compound  symmetry  observed  functional  result
C2 Ta3  Immm, no. 71  -  r2SCAN meta-GGA  energy of formation -0.66 eV/atom
HfTa3N6  P21/m  -  r2SCAN meta-GGA  bulk modulus 328 GPa
Pt5 Si1 Zn1  P4/mmm, no. 123  -  r2SCAN meta-GGA  volume 15.2 Å³/atom
As1 Bi1 O4  I4_1/a, no. 88  -  HSE06 hybrid DFT  net moment 0.00 μB/atom
beta-quartz SiO2  -  SiO2 (P42/mnm): optical gap = 8.75 eV (single crystal, 290 K, optical absorption threshold)  HSE06 hybrid DFT  calculated least direct gap 7.70 eV
Y2CH2  P-3m1, no. 164  -  r2SCAN+rVV10  density 4.59 g/cm³; energy above competing phases -8 meV/atom; cohesive energy 4.91 eV/atom; states at Fermi level 0.06 per eV per atom
N3 Ta1 Zr1  Pnma, no. 62  -  the RPA on the rivals' mixture (on r2SCAN's orbitals)  energy above the rivals' mixture by the RPA 17 meV per atom
Au1 I3 Rb1  C2/m, no. 12  band gap = 1.11 eV (distorted double perovskite, monoclinic, powder absorption spectroscopy)  HSE06 hybrid DFT  calculated least direct gap 0.93 eV; calculated band gap with spin-orbit coupling 0.78 eV